Calculated properties

At the LDA level, Ir2 P1(111) surface (#225) (9.7 Å thick film) (remark: doubtful: it includes the strain energy of another functional's geometry) shows a specific surface energy of 2.34 J/m2.
According to r2SCAN+rVV10, the (110) surface of Ta (Im-3m) (11.6 Å film) has a vacuum work function of 4.93 eV. When the (110) surface of Ta (Im-3m) is measured, the work function is 4.74 eV (single crystal, (110) face, value recommended in a review of measurements).
According to PW91, zinc blende SiGe(110) surface (d_slab = 7.9 Å, hydrogen termination) has an IP of 4.65 eV.
At the PET-OMAD-S+D3(BJ) (machine-learned potential) level, BiSbBr6 (R3) shows a bulk elastic modulus of 15 GPa.
According to PBE+D4, a sheet of In2Ga2Se3S (remark: doubtful: it includes the strain energy of another functional's geometry) has a formation energy per atom of -0.44 eV atom⁻¹.
According to LDA, a 2D form of bulk Janus 3R-MoSSe (2-layer-thick film) (remark: doubtful) has an electron band mass of 0.54 m0.
According to r2SCAN+rVV10, Cu3 Sn1 (#59) has an electronic density of states near the Fermi level (within about 0.4 eV) of 0.262 states/eV per atom.
At the GGA-PBEsol level, Ag_Cu in β-PdCu (1 of 16 replaced) shows a substitution energy of 0.51 eV.
According to GGA-PBE, Pt_Co (next to 6 Co, 1 Ge and 6 Si) in Co4 Ge1 Si3 (#146) (1 of 16 replaced) has a substitution energy of 0.48 eV.
According to GGA-PBEsol, P2 Ta1 V1 (#44) (remark: doubtful) has an electronic density of states near the Fermi level (within about 0.2 eV) of 0.212 states/eV per atom.
At the GGA-PBE level, Te substituting for Cl in Rb2ClI (P4/mmm) (1 in 8) shows a total magnetic moment per cell of 0.996 μB and a highest spin moment of any atom of 0.376 μB.
According to PET-OMat-S (machine-learned potential), C1 Si1 (#12) has a formation energy per atom of 0.21 eV atom⁻¹. Measurements on C1 Si1 (phase not stated) find a formation enthalpy of -65.3 kJ/mol, or -0.338 eV/atom (298 K, marked uncertain).